Computed values

GFN1-xTB (tight binding) predicts that CuPt-ordered In2PAs (uniaxial strain ε = +0.5% along [0001]) has a volume of 27.3 Å³/atom.
GGA-PBE predicts that SnSi5 in Cmc21 has a volume of 24.1 Å³/atom.
LAK predicts that Hg6SSe2Te3 in P3m1 has a volume of 34.0 Å³/atom.
Measurements on unstrained CoFe (Pm-3m) find a volume of 11.66 Å³/atom (diffraction). GGA-PBE gives B2 CoFe in Pm-3m (+1% biaxial strain in the (001) plane) a volume of 11.6 Å³/atom.
PET-OMat-S (machine-learned potential) predicts that MoNb2HfN4 in P2/m has a volume of 11.1 Å³/atom.
PBE+D3(BJ) gives Sn2SSe3 in P3m1 (pressure: 4.5 GPa) a volume of 22.4 Å³/atom.
MACE-MPA-0 (machine-learned potential) predicts that L12 Cu3Pt (pressure: 2.5 GPa) has a volume of 12.8 Å³/atom.
GGA-PBEsol predicts that Mg3Ni4Si3 in Pm has a volume of 14.0 Å³/atom.
GGA-PBEsol gives K3TeF in Pm-3m (+2.4% biaxial strain parallel to (001)) a volume of 29.5 Å³/atom.
In experiments on GaP (F-43m), the volume is 20.24 Å³/atom (diffraction). PBE+D3(BJ) gives wurtzite GaP in P63mc a volume of 20.3 Å³/atom.
PET-OMAD-S+D3(BJ) (machine-learned potential) predicts that GaIn3Te4 in Cm has a volume of 31.5 Å³/atom.
r²SCAN predicts that Cr3Si-type AlMo3 (-2.4% biaxial strain parallel to (001)) has a volume of 14.6 Å³/atom.
SevenNet-0 (machine-learned potential) predicts that W2GeSi3 in C2/m (uniaxial strain ε = +1% along [100]) has a volume of 14.2 Å³/atom.
GFN1-xTB (tight binding) predicts that VNbTi2N4 in R3m (+3% biaxial strain parallel to (10-10)) has a volume of 8.5 Å³/atom.
GFN1-xTB (tight binding) gives SiSn in Imm2 (uniaxial strain ε = +2% along [100]) a volume of 27.4 Å³/atom.
r2SCAN+D4 predicts that NaCl-type TmP (remark: not the ground state) has a volume of 21.9 Å³/atom.